Simulation summary

Calculations on face-centered tetragonal indium metal with rev-vdW-DF2 yield a cell volume per atom of 27 Å^3/atom. When it is measured, the volume is 26.02 Å³/atom (diffraction).
Calculations on monoclinic Mo3S2SeTe3 (space group Cm) (at 6 GPa) with rVV10 (remark: without LO-TO splitting) yield a top zone-centre optical mode of 395 cm⁻¹.
With HSE06 hybrid DFT, we obtain for wurtzite zinc telluride a calculated smallest direct gap of 2.252 eV. Experiment gives ZnTe (P63mc) a band gap of 2.3 eV (nanostructure, micro-photoluminescence of single nanowires at room temperature).
Calculations on monoclinic bismuth selenide bromide (space group P2_1/m) ([010]–[100] shear strain: +2.25%) with rVV10 yield a lowest zone-center optical phonon frequency (negative if imaginary) of 26.95 cm⁻¹.
With AM05, we obtain for trigonal Rb2CsAt3 (space group P-3m1) ((0001) in-plane biaxial strain of -0.5%) a total energy per atom referenced to zero strain of 0.106 meV atom⁻¹ and an avg. in-plane stress (+ = tension) of -0.052 GPa.
Calculations on trigonal Cd3MgS3Se (space group P3m1) ((0001) in-plane biaxial strain of -2.4%) with r2SCAN+D4 yield a calculated bandgap energy of 1.4 eV.
With DFT (PBEsol), we obtain for tetragonal GaMnGe (space group P4/nmm) ((100) in-plane biaxial strain of -2.4%) (remark: without LO-TO splitting) a top zone-centre optical mode of 298 cm⁻¹.
With r2SCAN meta-GGA, we obtain for monoclinic PbSnAg2Br6 (space group Cm) a direction-averaged hole mass mh (harmonic mean) of 0.962 m₀ and a maximum zone-centre vibrational frequency of the computational cell of 155.4 cm⁻¹.
Calculations on GeCd2Zn3O6 (space group R3) with PET-OMat-S (machine-learned potential) yield a lowest zone-center optical phonon frequency (negative if imaginary) of 65.36 cm⁻¹.
With DFT (PBEsol), we obtain for tetragonal NiCo2FeN (space group P4/mmm) a lowest zone-center optical phonon frequency (negative if imaginary) of 94.31 cm⁻¹.
With rVV10, we obtain for trigonal Hf2ZrSSe5 (space group P3m1) (-0.5% [11-20] uniaxial strain) a lowest zone-center optical phonon frequency (negative if imaginary) of 18.13 cm⁻¹.
With r2SCAN meta-GGA, we obtain for B2 CoFe (space group Pm-3m) (-3% biaxial strain in the (111) plane) (remark: without LO-TO splitting) a top zone-centre optical mode of 313 cm⁻¹.